Compound  Space group  Case  Functional  Remark  Result  observed
rhombohedral tantalum chromium silicide TaCr3Si4  #146  +3% [0001] uniaxial strain, lateral dimensions fixed  PBE  -  DOS near EF (about ±0.2 eV) 0.914 states/eV per atom  -
HgP2  P21/c  on the lattice of ZnP2  PBE  -  hole conductivity effective mass (directional harmonic mean) 0.371 mₑ  -
trigonal cadmium manganese telluride CdMnTe2  #156  -  PET-OMat-S (machine-learned potential)  not the ground state  softest optical mode frequency at q = 0 (negative if unstable) 31.62 cm⁻¹  -
LaNi2In4  Pnma  -  PBE  -  formation energy per atom -0.33 eV atom⁻¹  -
trigonal Hg3SSe2  #164  -  LDA  doubtful  DOS near EF (about ±0.2 eV) 0.448 states/eV per atom  -
tetragonal SiS2  I-42d  -  PBE+D3  without LO-TO splitting  highest Γ-point phonon frequency 535 cm⁻¹  SiS2 (bulk chain structure of edge-sharing tetrahedra, Ibam): highest zone-centre phonon = 630 cm⁻¹ (Raman)
trigonal Ir-Rh compound IrRh2  #164  -0.8% biaxial strain parallel to (0001)  PBE  -  DOS near EF (about ±0.2 eV) 1.209 states/eV per atom; strain-induced change in total energy 3.668 meV atom⁻¹; mean in-plane stress σ∥ (positive = tensile) -5.273 GPa  -
chalcopyrite AgGaS2  I-42d  -  PET-OMat-S (machine-learned potential)  -  cell volume per atom 22.1 Å³ per atom  volume = 21.15 Å³/atom (diffraction)
orthorhombic indium gallium antimonide In2GaSb3  #44  -  PET-OMAD-S+D3(BJ) (machine-learned potential)  -  cell volume per atom 31.3 Å³ per atom  -
B2 TiRu  #221  uniaxial [110] strain of +1.2%  PBE  -  cell volume per atom 14.7 Å³ per atom  unstrained TiRu (Pm-3m): volume = 14.47 Å³/atom (diffraction)
monoclinic Sr-Ca-Cd-Bi compound SrCaCd4Bi4  #10  -3% biaxial strain parallel to (001)  PBEsol  -  strain-induced change in total energy 12.26 meV atom⁻¹; mean in-plane stress σ∥ (positive = tensile) -2.030 GPa  -
rhombohedral ordered AlSe0.5S0.5  #160  -  PBE+D3(BJ)  -  electron band mass 0.49 mₑ  -
trigonal trigermanium tetranitride  #159  -  MACE-MPA-0 (machine-learned potential)  -  cell volume per atom 12.8 Å³ per atom  -
monoclinic ordered Ga1.5Al0.5O3  #8  +2% [001] uniaxial strain, lateral dimensions fixed  HSE06@PBE  -  theoretical band gap Eg 4.29 eV  Ga1.5Al0.5O3 (alloy, monoclinic beta, C2/m): band gap = 5.15 eV (film, XPS energy loss onset)
half-Heusler yttrium palladium bismuthide  #216  -  r2SCAN  without LO-TO splitting  highest Γ-point phonon frequency 160 cm⁻¹  -
TaMo  Cmmm  +2.25% biaxial strain in the (100) plane, other dimensions held  r2SCAN  -  theoretical band gap Eg 0.00 eV  -